Computed values

Crystal	Space group	System	Theory	Result	experiment
alpha-TiCl3	R-3, #148	cobalt substituting for titanium, 12.5% Co substitution	rev-vdW-DF2	a 5.921 Å; cell parameter along the c axis 17.43 Å; average distance from the impurity site to the 6 nearest atoms 2.421 Å; per-atom volume change ΔV/V0 -1.082 %	-
Ta2W3C2N3	P3m1	H substituting for N (site 1 of 3), 11.1% H	PBEsol	a 2.911 Å; cell parameter along the c axis 14.20 Å; average distance from the impurity site to the 6 nearest atoms 2.211 Å; per-atom volume change ΔV/V0 0.020 %	-
trigonal Mg3H4Se5	P-3m1, #164	-	PBE+D3(BJ)	a 4.064 Å; cell parameter along the c axis 15.12 Å	-
monoclinic Li5PCl2	P2/m, #10	sodium substituting for lithium (site 4 of 5), substituted fraction x = 1/20	PBE	a 7.254 Å; b-axis length 4.152 Å; cell parameter along the c axis 10.04 Å; average distance from the impurity site to the 5 nearest atoms 2.738 Å; per-atom volume change ΔV/V0 2.468 %	-
orthorhombic ordered CdS0.875Se0.125	Cmmm, #65	antimony substituting for sulfur (site 2 of 3), substituted fraction x = 1/14	r2SCAN	a 7.822 Å; b-axis length 22.18 Å; cell parameter along the c axis 3.903 Å; average distance from the impurity site to the 6 nearest atoms 2.871 Å; per-atom volume change ΔV/V0 2.291 %	-
trigonal Ti3Sr2BaO9	P-3m1, #164	chlorine substituting for oxygen (site 2 of 2), substituted fraction x = 1/18	r2SCAN	a 5.688 Å; cell parameter along the c axis 6.926 Å; average distance from the impurity site to the 2 nearest atoms 2.415 Å; per-atom volume change ΔV/V0 4.377 %	-
monoclinic ordered Zr0.25Ti0.75Si	Pm, #6	niobium substituting for titanium (site 2 of 3), substituted fraction x = 1/12	PBE	a 5.106 Å; b-axis length 3.689 Å; cell parameter along the c axis 6.677 Å; average distance from the impurity site to the 7 nearest atoms 2.658 Å; per-atom volume change ΔV/V0 0.196 %	-
Bi2Sb2SeTe5	Cm	-	r2SCAN+D3(BJ)	a 7.436 Å; b-axis length 4.293 Å; cell parameter along the c axis 20.64 Å	-
zinc-blende InSb	F-43m, #216	cadmium substituting for indium, substituted fraction x = 1/16	r2SCAN	a 6.546 Å; average distance from the impurity site to the 4 nearest atoms 2.808 Å; per-atom volume change ΔV/V0 -0.554 %	-
rhombohedral GaAlNP	R3m, #160	-	PBEsol	a 3.507 Å; cell parameter along the c axis 17.40 Å	-
triclinic SiO2	P1, #1	aluminum substituting for silicon (site 1 of 4), substituted fraction x = 1/8	PBEsol	a 4.948 Å; b-axis length 7.156 Å; cell parameter along the c axis 7.166 Å; average distance from the impurity site to the 4 nearest atoms 1.744 Å; per-atom volume change ΔV/V0 2.311 %	-
hexagonal GaNiMn	P63/mmc, #194	chromium substituting for manganese, substituted fraction x = 1/12	PBEsol	a 4.074 Å; cell parameter along the c axis 5.064 Å; average distance from the impurity site to the 14 nearest atoms 2.648 Å; per-atom volume change ΔV/V0 0.039 %	-
Fe2SeTe	P-6m2	-	PBEsol	a 3.887 Å; cell parameter along the c axis 4.944 Å; mass density 8.170 g/cc; average nearest-neighbor distance ⟨dNN⟩ 2.464 Å; shortest interatomic distance d_min 2.366 Å	-
orthorhombic LiH2OBr	Cmcm, #63	-	PBEsol	a 8.022 Å; b-axis length 7.840 Å; cell parameter along the c axis 7.775 Å	a = 8.062, b = 7.994, c = 7.946 Å (diffraction, on the paper's own axes)
tellurite (TeO2)	-	-	PBE+D3(BJ)	a 5.405 Å; b-axis length 5.709 Å; cell parameter along the c axis 11.82 Å; mass density 5.815 g/cc; average nearest-neighbor distance ⟨dNN⟩ 1.940 Å; mean interlayer spacing ⟨d⟩ 5.909 Å	a = 5.464, b = 5.607, c = 12.035 Å (diffraction, on the paper's own axes), density = 5.9 g/cm³ (tellurite, specific gravity of mineral)
TlGaTeSe	Ama2	P substituting for Se (site 2 of 2), 1 in 8	r2SCAN	a 6.670 Å; b-axis length 11.73 Å; cell parameter along the c axis 11.80 Å; average distance from the impurity site to the 2 nearest atoms 2.366 Å; per-atom volume change ΔV/V0 -1.778 %	-
orthorhombic Pt3Ti	Cmmm, #65	zirconium substituting for titanium, doped with 25% zirconium and biaxially strained by -0.5% in the (110) plane	PBEsol	a 5.485 Å; b-axis length 5.605 Å; cell parameter along the c axis 3.879 Å; average distance from the impurity site to the 12 nearest atoms 2.790 Å; per-atom volume change ΔV/V0 1.264 %	-
orthorhombic Ag2Sr	Imma, #74	lanthanum substituting for strontium, 12.5% La substitution	r2SCAN	a 4.801 Å; b-axis length 7.702 Å; cell parameter along the c axis 8.265 Å; average distance from the impurity site to the 16 nearest atoms 3.554 Å; per-atom volume change ΔV/V0 -0.379 %	-
tetragonal AlNiAg	I4mm, #107	cobalt substituting for nickel, substituted fraction x = 1/9	PBE	a 2.989 Å; cell parameter along the c axis 9.515 Å; average distance from the impurity site to the 4 nearest atoms 2.410 Å; per-atom volume change ΔV/V0 -0.093 %	-
hexagonal Hf3Sc	P63/mmc, #194	zirconium substituting for scandium, substituted fraction x = 1/6	PBE	a 6.436 Å; cell parameter along the c axis 5.054 Å; average distance from the impurity site to the 12 nearest atoms 3.175 Å; per-atom volume change ΔV/V0 0.030 %	-
rock-salt YSb	Fm-3m	Si substituting for Sb, 1 in 16	PBEsol	a 6.098 Å; average distance from the impurity site to the 6 nearest atoms 2.940 Å; per-atom volume change ΔV/V0 -1.074 %	-
Sn4S5Te2Se	Cm	-	r2SCAN	a 13.30 Å; b-axis length 7.622 Å; cell parameter along the c axis 7.845 Å; angle β between the conventional lattice vectors a and c 125.8 deg	-
hexagonal PdMnGe	P-62m, #189	-	PBEsol	a 7.019 Å; cell parameter along the c axis 2.999 Å; mass density 9.111 g/cc; average nearest-neighbor distance ⟨dNN⟩ 2.549 Å; shortest interatomic distance d_min 2.493 Å	a = 6.639, c = 3.577 Å (diffraction)
trigonal ordered Ga0.5Al0.5As	P3m1, #156	zinc substituting for gallium (site 3 of 3), substituted fraction x = 1/9	PBEsol	a 3.999 Å; cell parameter along the c axis 19.86 Å; average distance from the impurity site to the 4 nearest atoms 2.438 Å; per-atom volume change ΔV/V0 -0.302 %	-
tetragonal RhLaAs	I41md, #109	silicon substituting for arsenic, 25% Si substitution	r2SCAN	a 4.231 Å; cell parameter along the c axis 14.74 Å; average distance from the impurity site to the 3 nearest atoms 2.318 Å; per-atom volume change ΔV/V0 -0.134 %	-
tetragonal Zn2SO	P4/mmm, #123	-	PBEsol	a 3.350 Å; cell parameter along the c axis 4.585 Å; mass density 5.770 g/cc; average nearest-neighbor distance ⟨dNN⟩ 2.292 Å; shortest interatomic distance d_min 2.292 Å	-
hexagonal antiperovskite Ba3LiN	-	-	r2SCAN	a 8.269 Å; cell parameter along the c axis 6.869 Å	a = 8.182, c = 6.922 Å (powder X-ray diffraction)
rhombohedral Pt3Ca2O8	R-3m, #166	-	LDA	a 6.192 Å; cell parameter along the c axis 15.02 Å	a = 6.196, c = 15.404 Å (diffraction)
rhombohedral ordered SnS1.5Se0.5	R-3m, #166	-	PBEsol	a 7.468 Å; cell parameter along the c axis 17.86 Å; mass density 4.766 g/cc; average nearest-neighbor distance ⟨dNN⟩ 2.597 Å; mean interatomic distance between selenium and its 3 nearest neighbouring atoms 2.697 Å	-
4H-Ag	P63/mmc	-	PBE	a 2.919 Å; cell parameter along the c axis 9.669 Å; mass density 10.04 g/cc; average nearest-neighbor distance ⟨dNN⟩ 2.919 Å; shortest interatomic distance d_min 2.919 Å	a = 2.886, c = 10 Å (diffraction); Ag (cubic close-packed, Fm-3m): density = 10.5 g/cm³
rock-salt YSe	Fm-3m	P substituting for Se, 25% P	r2SCAN	a 5.735 Å; average distance from the impurity site to the 6 nearest atoms 2.867 Å; per-atom volume change ΔV/V0 -1.278 %	-
15R-SiC	R3m	N substituting for C (site 4 of 5), 1 in 20	LDA	a 3.054 Å; cell parameter along the c axis 37.44 Å; average distance from the impurity site to the 4 nearest atoms 1.901 Å; per-atom volume change ΔV/V0 -0.496 %	-